Calculated properties

| compound | space group | case | method | result | lab value |
|---|---|---|---|---|---|
| ZnLaPO | P4/nmm, #129 | temperature: 300 | HSE06 hybrid DFT | c-axis lattice thermal conductivity at 300 K from the Boltzmann transport equation with HSE06 3.32 W/mK | - |
| Sc2O2S (scandium oxysulphide) | P63/mmc, #194 | temperature: 300, grain: 20 | HSE06 hybrid DFT | c-axis lattice thermal conductivity at 300 K from the Boltzmann transport equation with HSE06 11.21 W/mK | - |
| CuAu-ordered copper indium ditelluride | P-4m2, #115 | temperature: 300 | HSE06 hybrid DFT | c-axis lattice thermal conductivity at 300 K from the Boltzmann transport equation with HSE06 6.47 W/mK | CuInTe2 (I-42d): thermal conductivity = 6.12 W/(m K) (polycrystal, 295 K, laser flash) |
| W6MgO12 | R3, #146 | temperature: 300 | HSE06 hybrid DFT | c-axis lattice thermal conductivity at 300 K from the Boltzmann transport equation with HSE06 14.82 W/mK | - |
| Mg4YKSe4S2 | P-3m1, #164 | temperature: 300 | HSE06 hybrid DFT | c-axis lattice thermal conductivity at 300 K from the Boltzmann transport equation with HSE06 2.14 W/mK | - |
| CaLiN | Pna21, #33 | temperature: 300 | HSE06 hybrid DFT | c-axis lattice thermal conductivity at 300 K from the Boltzmann transport equation with HSE06 2.47 W/mK | - |
| WScO4 | C2/m, #12 | temperature: 300 | HSE06 hybrid DFT | c-axis lattice thermal conductivity at 300 K from the Boltzmann transport equation with HSE06 10.54 W/mK | - |
| tetragonal perovskite rubidium tantalate | P4mm, #99 | temperature: 300 | HSE06 hybrid DFT | c-axis lattice thermal conductivity at 300 K from the Boltzmann transport equation with HSE06 4.41 W/mK | - |
| ReMo2GaO8 | Cm, #8 | temperature: 300 | HSE06 hybrid DFT | c-axis lattice thermal conductivity at 300 K from the Boltzmann transport equation with HSE06 7.69 W/mK | - |
| SnSi2N2 | Cmc21, #36 | temperature: 300 | HSE06 hybrid DFT | c-axis lattice thermal conductivity at 300 K from the Boltzmann transport equation with HSE06 61.35 W/mK; increase in lattice thermal conductivity on isotopic purification at 300 K (HSE06) 8.1 % | - |
| GaRbCs2OS2 | P21/c, #14 | temperature: 300 | HSE06 hybrid DFT | c-axis lattice thermal conductivity at 300 K from the Boltzmann transport equation with HSE06 0.37 W/mK | - |
| delafossite CuRhO2 | R-3m | temperature: 300 | HSE06 hybrid DFT | c-axis lattice thermal conductivity at 300 K from the Boltzmann transport equation with HSE06 100.44 W/mK; increase in lattice thermal conductivity on isotopic purification at 300 K (HSE06) 3.7 % | - |
| irarsite (IrAsS) | P213, #198 | temperature: 300 | HSE06 hybrid DFT | c-axis lattice thermal conductivity at 300 K from the Boltzmann transport equation with HSE06 46.35 W/mK | - |
| InCuSeS | Pmm2, #25 | temperature: 300 | HSE06 hybrid DFT | c-axis lattice thermal conductivity at 300 K from the Boltzmann transport equation with HSE06 6.68 W/mK | - |
| monoclinic tungsten(IV) oxide | - | temperature: 300 | HSE06 hybrid DFT | c-axis lattice thermal conductivity at 300 K from the Boltzmann transport equation with HSE06 27.27 W/mK; increase in lattice thermal conductivity on isotopic purification at 300 K (HSE06) 0.8 % | - |
| CaPdO3 | Cmcm | temperature: 300 | HSE06 hybrid DFT | c-axis lattice thermal conductivity at 300 K from the Boltzmann transport equation with HSE06 20.81 W/mK | - |